First-principles data

CHGNet 0.3.0 (machine-learned potential) gives AuAg$_{3}$In$_{4}$ [P3m1] (+0.8% axial strain in the [0001] direction) a mean atomic volume of 22.4 Å3/atom. r²SCAN+rVV10 gives MgZnO$_{2}$ [Pmn2$_{1}$] a computed lowest direct bandgap of 2.345 eV. Experimentally, MgZnO2 (alloy, P63mc) has a band gap of 4.5 eV (film). PBEsol predicts that diamond-cubic Ge [Fd-3m] (at 8 GPa) has a computed VBM–CBM gap of 0.35 eV. LDA predicts that YCl [R-3m] (remark: doubtful: it includes the strain energy of another functional's geometry) has a formation energy per atom of -1.65 eV/atom. GFN1-xTB (tight binding) predicts that W$_{2}$Mo$_{2}$S$_{3}$Se$_{5}$ [P3m1] (ε$_{biax}$ = -0.75% in the (0001) plane) (remark: doubtful) has a hole eff. mass (directional harmonic avg.) of 0.872 m₀. MACE-MPA-0 (machine-learned potential) predicts that CoPdPAs [Pmm2] (remark: doubtful: it relaxed to a cell whose proportions differ from the given one's by over 8%) has a lowest optical-branch frequency at the BZ center (negative for an imaginary mode) of -62.78 cm^-1. BLYP gives BaSrTi$_{2}$O$_{6}$ [Fm$\bar{3}$m] a computed VBM–CBM gap of 1.82 eV. When Ba0.5Sr0.5TiO3 (alloy, Pm-3m) is measured, the optical gap is 3.05 eV (film, spin-coated at 5500 rpm on Si(100), annealed 850 C, reflectance Tauc plot). optB88-vdW gives YNbAs2Cl2 [P-6m2] a formation energy per atom of -0.67 eV/atom. PBE gives a two-dimensional (2D) nanosheet of MoTe$_{2}$ (in-plane strain: -0.5%, biaxial) a computed VBM–CBM gap of 1.05 eV. PBEsol gives NaLiFe2F6 [Amm2] (+1% uniaxial strain along [100]) a net spin moment of 0.80 μB per atom. GLLB-SC gives NaScHf$_{2}$O$_{6}$ [I$\bar{4}$2m] a hole eff. mass (directional harmonic avg.) of 1.532 m₀. TPSS predicts that WTiO4 [Cmmm] (+1% biaxial strain in the (010) plane) has a D(E) averaged from about 0.2 eV below to about 0.2 eV above E$_{F}$ of 0.610 states/eV per atom.